Calculated properties

B3LYP run on rhombohedral AlBAs₂ (R3m) finished: calculated direct gap Eg,dir = 1.749 eV
DFT (LDA) run on cubic KTaO₃ (Pm-3m) finished: calculated direct gap Eg,dir = 2.676 eV [measured: smallest direct gap 4.15 eV (295 K, spectroscopic ellipsometry)]
WC run on tetragonal CdZn₂SSe₂ (I-4m2), at the lattice parameters of MgZn₂SSe₂ finished: calculated direct gap Eg,dir = 1.074 eV
PBE0 run on tetragonal Zn₂SeTe (P-4m2), under uniaxial strain of +2% in the [001] direction finished: calculated direct gap Eg,dir = 2.345 eV [measured: unstrained ZnSe0.5Te0.5 (alloy, F-43m): band gap 2.12 eV]
GW (G0W0@PBE) run on ScInN2 (P4/mmm), +3.6% shear strain between [001] and [110] finished: calculated direct gap Eg,dir = 1.360 eV
PBE0 run on trigonal CdHgS₂ (P3m1), pressure: 2 GPa finished: calculated direct gap Eg,dir = 1.996 eV
HSE06@PBE run on zinc-blende GaP (F-43m), +0.5% (001) biaxial strain finished: calculated direct gap Eg,dir = 2.703 eV [measured: unstrained GaP (F-43m): smallest direct gap 2.78 eV (298 K, at zone centre)]
PBE0@PBE run on antifluorite Na₂Se (Fm-3m), +1% (111) biaxial strain finished: calculated direct gap Eg,dir = 3.575 eV